Simulation summary

formula	symmetry	case	functional	remark	result	observed
TaTiRu2	Pmma, no. 51	+1.5% biaxial strain in the (010) plane	AM05	-	density of states within about 0.2 eV of the Fermi level 0.646 states/eV per atom	-
dibarium diphosphate (Ba2P2O7)	C2/m, no. 12	-	HSE06	-	mean electron mass 0.53 m_e	-
ZrTi2MoZn2	Cmmm, no. 65	+1.5% uniaxial strain along [001]	PBEsol	-	volume 16.2 Å³/atom	-
Mn3IrRhTe8	Cm, no. 8	at 4 GPa	rMS-RPBEl	-	net moment 0.67 μB/atom	-
rutile NiF2	P42/mnm	-	PBEsol+SOC	not the ground state	net moment 0.67 μB/atom	-
Y2MnPt4As3	P-4m2	-	SevenNet-l3i5 (machine-learned potential)	-	volume 18.9 Å³/atom	-
CoPdAu2Sn4	C2/m	-2.4% biaxial strain in the (100) plane	r2SCAN	-	lattice constant a 13.09 Å; lattice constant b 4.060 Å; lattice constant c 7.063 Å; density 10.83 g/cm³; mean distance to the nearest neighbour 2.642 Å; shortest distance from Au to its first shell of neighbours 2.750 Å	-
TiNbInC	P-3m1, no. 164	-	MACE-MPA-0 (machine-learned potential)	-	volume 15.8 Å³/atom	-
Na5NpO6	C2/m, no. 12	+1.5% biaxial strain in the (100) plane	PBEsol	without LO-TO splitting	top optical phonon 671 cm-1	-
Pb5GeO8	P-1, no. 2	-	rev-vdW-DF2	doubtful	hole mass (harmonic mean over directions) 1.987 m_e	-
CoAu2CuSn4	P3m1, no. 156	-	r2SCAN	-	lattice constant a 4.140 Å; lattice constant c 10.79 Å; density 10.28 g/cm³; mean distance to the nearest neighbour 2.629 Å	-
Y5Si3	P63/mcm	on the lattice of Y5Ge3	PBEsol	-	density of states within about 0.4 eV of the Fermi level 0.685 states/eV per atom	-
MgCd2Se3	P3m1, no. 156	on the lattice of MgCd2S3	PBEsol	-	computed smallest direct gap 1.248 eV	-
Pt6CuSb	P4/mmm, no. 123	P4/mmm order with 33% unlike pairs	rev-vdW-DF2	-	density of states within about 0.4 eV of the Fermi level 0.740 states/eV per atom	-
BaSrW2O8	I-4, no. 82	-	LDA	doubtful: it includes the strain energy of another functional's geometry	energy of formation -2.91 eV/atom	-
L10 NiFe	P4/mmm, no. 123	-	PBEsol	-	volume 10.8 Å³/atom	volume 11.49 Å³/atom (diffraction)